DFT results

TiVCN [R3m]
functional: HSE
V/N: 9.1 A^3/atom

tungsten gallium carbide (W2GaC) [R3m], biaxial ε_∥ = +1.2%, (0001) plane
functional: GGA-PBEsol
V/N: 13.1 A^3/atom

zinc hafnium tin oxide (Zn2HfSnO6) [R3]
functional: GGA-PBEsol
V/N: 11.4 A^3/atom

yttrium scandium indium nitride (Y2Sc3In2N7) [R3m], biaxial ε_∥ = -1.5%, (0001) plane
functional: PET-OMat-S (machine-learned potential)
V/N: 12.6 A^3/atom

ordered Si2.5Ge1.5C [R3m]
functional: HSE12s
V/N: 16.5 A^3/atom

germanium monosulfide (GeS) [P213]
functional: HSE
V/N: 23.0 A^3/atom
experiment: GeS (Pnma): volume 20.48 Å³/atom (diffraction)

intermetallic V2Ir3In [P4/mmm]
functional: vdW-DF2
V/N: 16.3 A^3/atom

NbTa4CN4 [P3m1]
functional: GGA-PBEsol
V/N: 10.7 A^3/atom

intermetallic SrCu2Cd [R-3m]
functional: r²SCAN
V/N: 22.7 A^3/atom

intermetallic FeV [Pm-3m], biaxial ε_∥ = -2%, (001) plane
functional: LDA
V/N: 11.0 A^3/atom
experiment: unstrained FeV (Pm-3m): volume 12.32 Å³/atom (diffraction)

pyrite palladium diselenide, at p = 8 GPa
functional: PET-OMAD-S (machine-learned potential)
V/N: 18.0 A^3/atom
experiment: PdSe2 (Pbca) at ambient pressure: volume 21.20 Å³/atom (diffraction)

Ga3Al2BAs6 [P3m1]
functional: LDA
V/N: 20.9 A^3/atom

silicon-III, at p = 4.5 GPa
functional: SCC-DFTB (tight binding)
V/N: 17.8 A^3/atom
experiment: Si (Ia-3) at ambient pressure: volume 18.26 Å³/atom (diffraction)

Zr4CN3 [R-3m], at p = 6 GPa
functional: GGA-PBEsol
V/N: 11.8 A^3/atom

tantalum molybdenum tungsten nitride (TaMo2WN4) [Amm2]
functional: r²SCAN
V/N: 10.3 A^3/atom

gold lanthanum oxide (AuLaO2) [P63/mmc]
functional: r2SCAN+D4
V/N: 15.8 A^3/atom

strontium aluminosilicate (SrAl2Si2O8) [P-3]
functional: MACE-MPA-0 (machine-learned potential)
V/N: 14.1 A^3/atom

intermetallic CoAu2AgIn [P3m1]
functional: PET-OMat-S (machine-learned potential)
V/N: 19.1 A^3/atom

tin cobalt germanide (SnCo3Ge2) [P6/mmm]
functional: HSE
V/N: 14.1 A^3/atom

rock-salt zinc(II) oxide [Fm-3m]
functional: rev-vdW-DF2
V/N: 10.0 A^3/atom
experiment: ZnO (P63mc): volume 11.90 Å³/atom (293 K, diffraction)

cesium potassium niobium oxide (Cs2KNb3O9) [P3m1]
functional: PET-OMat-S (machine-learned potential)
V/N: 15.2 A^3/atom

InB2P2Sb [P3m1]
functional: r²SCAN
V/N: 18.3 A^3/atom

Mg2Cd3S5 [R3m], +1.5% biaxial strain in the (0001) plane
functional: GGA-PBEsol
V/N: 24.2 A^3/atom

Hg5Mg2Se2Te5 [R3m]
functional: GGA-PBEsol
V/N: 32.2 A^3/atom